Computed values

Within rev-vdW-DF2, orthorhombic TcPt$_{3}$O$_{6}$ (space group Cmmm, no. 65) (under biaxial strain of +1.5% in the (010) plane) is found to have a calculated band gap of 0.00 eV.
Within DFT-PBEsol, monoclinic GeSnSTe (space group P2$_{1}$/m, no. 11) is found to have a ρ of 5.902 g/cm3, a mean NN distance of 2.725 Å, a lattice parameter along the a axis of 6.937 Å, a lattice parameter b of 4.108 Å, a lattice constant c of 7.375 Å and a ∠(a, c) of the conventional cell of 110.0 deg.
Within MACE-MPA-0 (machine-learned potential), CoIrGeSi3 (space group R3m) (remark: without LO-TO splitting) is found to have a highest phonon wavenumber at q = 0 (without LO–TO splitting) of 351 cm^-1.
Within PBEsol+DMFT, tetragonal MgFePd$_{6}$ (space group P4/mmm, no. 123) is found to have a maximum long-time d-shell magnetic moment in the paramagnetic phase of 2.934 μ_B and a maximum short-time (τ = 0) d-shell moment of 3.053 μ_B.
fcc argon (space group Fm$\bar{3}$m, no. 225) (under 4.5 GPa) was studied in rVV10, where its calculated band gap equals 8.94 eV. As measured, Ar (Fm-3m) at ambient pressure has a band gap of 14.2 eV (exciton series limit in absorption and reflection).
Within DFT-PBEsol, monoclinic Cd$_{4}$ZnSeTe$_{4}$ (space group Cm, no. 8) (remark: without LO-TO splitting) is found to have a highest phonon wavenumber at q = 0 (without LO–TO splitting) of 201 cm^-1.
hexagonal UHg$_{2}$ (space group P6/mmm, no. 191) was studied in BEEF-vdW, where its lowest zone-centre optic mode frequency (negative when imaginary) equals 39.54 cm^-1.
tetragonal CrPt$_{6}$Pb (space group P4/mmm, no. 123) was studied in MACE-MPA-0 (machine-learned potential), where its formation energy equals -0.15 eV per atom.
Within DFT (r2SCAN), tetragonal NbW$_{2}$Al$_{5}$ (space group P4/mmm, no. 123) is found to have a DOS near E$_{F}$ (about ±0.2 eV) of 0.652 states/eV per atom.
InSb (space group P63/mmc) (on the lattice of InAs) was studied in SCAN+rVV10, where its calculated band gap equals 0.00 eV. When unstrained InSb (cubic, F-43m) is measured, the band gap is 0.18 eV (300 K).
Sc3Ni2Cu (space group P-3m1) was studied in DFT-PBEsol, where its bulk modulus K equals 112 GPa.
Within DFT-PBEsol, BaCoRh4P2 (space group Immm) is found to have a volume per atom of 15.3 Å³ per atom.
IrNi3Cu6Al2 (space group P3m1) was studied in BEEF-vdW, where its volume per atom equals 12.4 Å³ per atom.
orthorhombic Cr$_{2}$S$_{2}$ClI (space group Pmm2, no. 25) was studied in r²SCAN+rVV10, where its volume per atom equals 22.8 Å³ per atom.
Within DFT-PBEsol, rhombohedral MgLa$_{2}$CrO$_{6}$ (space group R$\bar{3}$, no. 148) is found to have a DOS near E$_{F}$ (about ±0.2 eV) of 0.524 states/eV per atom, a spin polarization near the Fermi level of 100 % and a largest atomic spin magnetic moment of 1.862 μ_B.
Within DFT-PBEsol, orthorhombic ScB$_{3}$N$_{4}$ (space group Amm2, no. 38) (Ima2 ordering) is found to have a volume per atom of 8.0 Å³ per atom.
Within r²SCAN+D4, orthorhombic MgZnGa$_{2}$Al$_{2}$O$_{8}$ (space group Imm2, no. 44) is found to have a median optical transition energy of 12.05 eV.
Within PET-OMAD-S (machine-learned potential), cubic Cu$_{6}$PbWTe$_{8}$ (space group F$\bar{4}$3m, no. 216) is found to have a formation energy of -0.02 eV per atom.
scrutinyite (lead dioxide) (under 2 GPa) was studied in DFT (r2SCAN), where its distance from oxygen to the furthest atom in its first coordination sphere equals 2.235 Å and its relative volume change equals -1.619 %.
trigonal V$_{3}$NbAl$_{2}$N$_{2}$ (space group P3m1, no. 156) (under biaxial strain of -1.5% in the (11$\bar{2}$0) plane) was studied in PBEsol+DMFT, where its maximum long-time d-shell magnetic moment in the paramagnetic phase equals 0.320 μ_B, its maximum short-time (τ = 0) d-shell moment equals 1.873 μ_B and its mass enhancement m*/m equals 1.310.
Within DFT-PBEsol, tetragonal Mn$_{3}$Pt$_{12}$Cu (space group P4/mmm, no. 123) is found to have a volume per atom of 14.4 Å³ per atom.
RhBi2 (space group C2/m) was studied in DFT-PBEsol, where its bulk modulus K equals 56 GPa.
CaLaZn (space group I4mm) (+1.6% uniaxial strain along [100], other dimensions held) was studied in MACE-MPA-0 (machine-learned potential), where its ΔE vs. the undeformed cell equals 1.298 meV per atom and its uniaxial tensile stress (negative in compression) equals 0.831 GPa.
alpha-oxygen (ε_[010] = +1%, uniaxial) was studied in BEEF-vdW (remark: doubtful: a reported test of magnetic order or of stability may not show what is said of it), where its net magnetization equals 1.00 μB/atom.